Within PET-OMAD-S (machine-learned potential), Ge9Si (R3m) (+2.4% biaxial strain in the (0001) plane) is found to have a ΔE vs. the undeformed cell of 11.76 meV/atom and an average in-plane normal stress (+ tensile, − compressive) of 3.296 GPa. IrCo2NiAl4 (Pmmm) ((001) biaxial strain, ε = -0.75%) was studied in PBEsol, where its mean density of states in a window of roughly ±0.2 eV centred on EF equals 0.467 states/eV per atom, its spin polarisation near the Fermi level equals 11.58 %, its maximum site-projected spin moment equals 0.238 Bohr magnetons, its ΔE vs. the undeformed cell equals 1.025 meV/atom and its average in-plane normal stress (+ tensile, − compressive) equals -1.495 GPa. In experiments on unstrained MgSiO3 (Pbcn), the volume is 10.75 Å³/atom (diffraction). Within rigid-ion Morse (force field), protoenstatite (MgSiO3) ((010) biaxial strain, ε = -3%) is found to have a cell volume per atom of 10.8 Å³ per atom. Within PBE, In4P2AsSb (R3m) is found to have a C44 of 21.90 GPa, a polycrystalline Poisson's ratio ν (Hill average) of 0.288, a hardness (Vickers, empirical estimate) of 3.631 GPa, a vL (polycrystal) of 4.007 km/s, a S-wave velocity of the polycrystalline material of 2.186 km/s and an elastic Debye temperature θD of 234.6 K. Within mBJ, InAsO4 (Cmmm) is found to have a conduction-band effective mass of 0.29 m_0. AlB3N4 (Imm2) was studied in PBE+D3(BJ) (remark: without LO-TO splitting), where its ω_max(Γ) equals 1525 1/cm. Within LDA, HfGeSi2O8 (I-4m2) is found to have a conduction-band effective mass of 0.36 m_0. A 2D sheet of NbSSe (+1.5% in-plane uniaxial strain perpendicular to the shortest lattice vector, other dimensions fixed) was studied in PBE, where its mean nearest-neighbour (NN) spacing equals 2.529 Å, its z_max − z_min of the atomic positions equals 3.215 Å, its shortest center-to-vertex distance in the Nb coordination polyhedron equals 2.480 Å and its longest Nb–neighbour distance in the first coordination sphere equals 2.637 Å. Within r²SCAN+rVV10, CrF2 (P4_2/mnm) (remark: not the ground state) is found to have a computed direct band gap of 0.700 eV. Within r2SCAN, NbWAl10 (P312) (remark: doubtful) is found to have a mean density of states in a window of roughly ±0.4 eV centred on EF of 0.281 states/eV per atom. Within LAK, SnZr2CGe2 (I-4m2) ((001) biaxial strain, ε = -3%) is found to have a cell volume per atom of 24.3 Å³ per atom. ordered Ga0.75Al0.25Sb (Amm2) (+2% strain along [010], no Poisson relaxation) was studied in LDA, where its mean nearest-neighbour (NN) spacing equals 2.641 Å, its shortest center-to-vertex distance in the Ga coordination polyhedron equals 2.637 Å and its longest Ga–neighbour distance in the first coordination sphere equals 2.658 Å.